We ran DFT-PBEsol on GdN (space group Fm-3m) and found that its DOS within ~0.4 eV of E_F is 0.079 states/eV per atom, its spin polarization near E_F is 61.50 % and its largest local magnetic moment (spin contribution) is 6.810 μ_B. Experiment gives GdN (Fm-3m) an ordered moment of 7 μB (film, 79.4 nm, for Gd, SQUID saturation magnetisation). We ran DFT-PBE on ordered Mo0.5W0.5N (space group P-6m2, #187) (2 + 2 superlattice) and found that its DOS within ~0.4 eV of E_F is 0.463 states/eV per atom. When YIrMg (space group Imma, #74) is calculated with DFT-PBE, the DOS within ~0.4 eV of E_F is 0.621 states/eV per atom. When Cd2ZnN2 (space group I4/mmm, #139) is calculated with DFT-PBE, the DOS within ~0.4 eV of E_F is 0.090 states/eV per atom. We ran r²SCAN+rVV10 on BaSrAl8 (space group P4/mmm) (1 + 1 superlattice) and found that its DOS within ~0.4 eV of E_F is 0.235 states/eV per atom. When FeB-type HfSi (space group Pnma) is calculated with rSCAN, the DOS within ~0.4 eV of E_F is 0.261 states/eV per atom. When ordered CdTe0.5Se0.5 (space group P4/mmm, #123) (1 + 1 superlattice) is calculated with DFT-r2SCAN (remark: doubtful), the DOS within ~0.4 eV of E_F is 0.196 states/eV per atom. When FeCoPt4Ni2 (space group Pmmm) (1 + 1 superlattice) is calculated with DFT-PBEsol, the DOS within ~0.4 eV of E_F is 1.171 states/eV per atom, the spin polarization near E_F is -31.63 % and the largest local magnetic moment (spin contribution) is 2.968 μ_B.